Simulation summary

Compound  Symmetry  Case  Theory  Remark  Result  measured
Ag2In  Pnma  neutral C interstitial, 24-atom cell, Ag-rich  PBEsol  -  formation energy 3.74 eV  -
TiSi<sub>2</sub> (titanium disilicide)  P2<sub>1</sub>/m, No. 11  -  HSE06  -  density of states within about 0.4 eV of the Fermi level 0.216 states/eV per atom; shear modulus (Hill average) 118.2 GPa; Young's modulus (Hill average) 278.0 GPa; Poisson's ratio (Hill average) 0.176; longitudinal speed of sound in a polycrystal 8.552 km/s; transverse speed of sound in a polycrystal 5.362 km/s  TiSi2 (Fddd): shear modulus 115 GPa, Young's modulus 264 GPa (293 K), Poisson's ratio 0.188 (single crystal, Hill average of Nakamura's measured elastic constants), longitudinal speed of sound 8.63 km/s (at room temperature, from the elastic constants, on a single crystal), transverse speed of sound 5.345 km/s (single crystal, Hill average of Nakamura's measured single-crystal elastic constants)
epsilon-iron monosilicide  P2<sub>1</sub>3, No. 198  cadmium dopant on an iron site (Cd<sub>Fe</sub>), 1 in 32  r²SCAN+rVV10  -  substitution energy 3.58 eV  -
TiTe (titanium monotelluride)  P4/nmm, No. 129  nanosheet, 4 layers  r²SCAN+D3(BJ)  -  work function 3.83 eV  -
Ga<sub>2</sub>Al<sub>2</sub>NP<sub>3</sub>  P3m1, No. 156  (11-20) surface plane, 7.3 Å film  HSE06  -  ionization energy 5.97 eV  -
Au<sub>4</sub>In<sub>3</sub>Sb  Pmm2, No. 25  -  BLYP  -  density of states within about 0.4 eV of the Fermi level 0.413 states/eV per atom  -
Ca<sub>2</sub>PtAu  Amm2, No. 38  nickel dopant on a platinum site (Ni<sub>Pt</sub>), 1 in 6  HSE06  -  substitution energy 1.84 eV  -
ordered MgSe<sub>0.5</sub>Te<sub>0.5</sub>  P4/mmm, No. 123  (110) surface plane, 17.1 Å film  HSE06  -  mean distance to the nearest neighbour 2.764 Å; distance between the film's outermost nuclei 15.04 Å; shortest distance between two atoms 2.585 Å  -
BaPt<sub>3</sub>  R-3m, No. 166  (10-10) surface plane, 6.6 Å film  HSE12s  -  density of states within about 0.2 eV of the Fermi level 0.425 states/eV per atom  -
Tl2TeCl4IBr  I4  -  HSE06  -  computed band gap 2.87 eV  -
HfPtPd<sub>2</sub>  Cmcm, No. 63  (001) surface plane, 4.6 Å film  LDA  -  density of states within about 0.2 eV of the Fermi level 0.523 states/eV per atom  -
Sc<sub>2</sub>IrAg  Fm-3m, No. 225  (110) surface plane, 6.9 Å film  PET-OMat-S (machine-learned potential)  -  surface energy 1.17 J/m²  -
Fe<sub>6</sub>NiGaN<sub>2</sub>  Fm-3m, No. 225  neutral nickel monovacancy (V<sub>Ni</sub>), 40-atom cell  PBEsol+DMFT  -  largest lasting moment of a d shell in the paramagnet 1.646 μB; largest instantaneous moment of a d shell 2.286 μB  -
LuSbI<sub>6</sub>  C2, No. 5  -  SCAN+rVV10  doubtful: it includes the strain energy of another functional's geometry  formation energy -1.18 eV per atom  -
ZrPtPd<sub>4</sub>  F-43m, No. 216  -  PBEsol+DMFT  -  largest lasting moment of a d shell in the paramagnet 0.044 μB; largest instantaneous moment of a d shell 0.743 μB; mass enhancement of the quasiparticles 1.058  -
TaPt12Al3  P4/mmm  neutral Ta-on-Al antisite (site 1 of 2), 32-atom cell, from the pure elements  r²SCAN+SOC  doubtful: it includes the strain energy of another functional's geometry  formation energy -0.35 eV  -
CuHg<sub>2</sub>GaTe<sub>4</sub>  I-4, No. 82  magnesium dopant on a copper site (Mg<sub>Cu</sub>), 1 in 5  r²SCAN+D3(BJ)+SOC  doubtful: it includes the strain energy of another functional's geometry  substitution energy -1.03 eV  -
La<sub>3</sub>AgO<sub>6</sub>  P2/m, No. 10  lutetium dopant on a lanthanum site (Lu<sub>La</sub>) (6-fold site), 1 in 12  r²SCANh  -  computed gap between filled and empty levels 2.214 eV  -
RhCo<sub>5</sub>Ni  R3m, No. 160  -  N12  -  density of states within about 0.2 eV of the Fermi level 1.307 states/eV per atom; spin polarisation near the Fermi level -49.97 %; largest spin moment on one atom 1.654 μB  -
Fe2Ni3Cu  P4/mmm  (110) surface, 3.5 Å film  r2SCAN  -  surface energy 2.32 J/m²  -
ScNi<sub>4</sub>Cu  F-43m, No. 216  neutral scandium-on-copper antisite (Sc<sub>Cu</sub>), 24-atom cell  r²SCAN+rVV10  -  density of states within about 0.4 eV of the Fermi level 0.798 states/eV per atom  -
HfTe  P4/nmm, No. 129  nanosheet, 1 layer  rVV10  -  cleavage energy 0.58 J/m²  -
Ta<sub>8</sub>Pd  I4/mmm, No. 139  (100) surface plane, 9.6 Å film  PBEsol  -  work function 4.03 eV  -
CoSeBr  Pmmn, No. 59  nanosheet, 1 layer  r2SCAN  -  magnetic moment 0.03 μB per atom  -
Co<sub>2</sub>Ni<sub>3</sub>  I4/mmm, No. 139  (101) surface plane, 9.7 Å film  r²SCAN+rVV10  -  magnetic moment 1.21 μB per atom  -
WSi<sub>2</sub>C<sub>3</sub>  P3m1, No. 156  nitrogen dopant on a carbon site (N<sub>C</sub>) (next to 4 Si), 1 in 12  r2SCAN  -  density of states within about 0.4 eV of the Fermi level 0.339 states/eV per atom  -
MgAgCu<sub>2</sub>  I4/mmm, No. 139  (100) surface plane, 5.8 Å film  PBEsol  doubtful: the k-mesh, or the interpolation on it, may be too coarse  work function 4.16 eV  -
Ti<sub>2</sub>MoCo<sub>6</sub>Ni<sub>3</sub>  R3m, No. 160  neutral molybdenum-on-cobalt antisite (Mo<sub>Co</sub>) (next to 6 Co, 1 Mo, 2 Ni and 3 Ti), 36-atom cell  r2SCAN  -  density of states within about 0.4 eV of the Fermi level 0.910 states/eV per atom  -
Ag<sub>4</sub>Cu  P4/nmm, No. 129  (100) surface plane, 8.6 Å film  PBEsol  -  mean distance to the nearest neighbour 2.658 Å; distance between the film's outermost nuclei 7.309 Å; shortest distance between two atoms 2.437 Å  -
Zr<sub>8</sub>C<sub>3</sub>N<sub>4</sub>O  R-3m, No. 166  germanium dopant on a carbon site (Ge<sub>C</sub>), 1 in 6  PBEsol  -  density of states within about 0.4 eV of the Fermi level 0.289 states/eV per atom  -
Ti<sub>3</sub>Fe<sub>2</sub>Pd  P4/mmm, No. 123  -  r2SCAN  -  formation energy -0.32 eV per atom  -
SnO2  P-3m1  sheet, 2 layers  optB88-vdW  -  cleavage energy 0.48 J/m²  -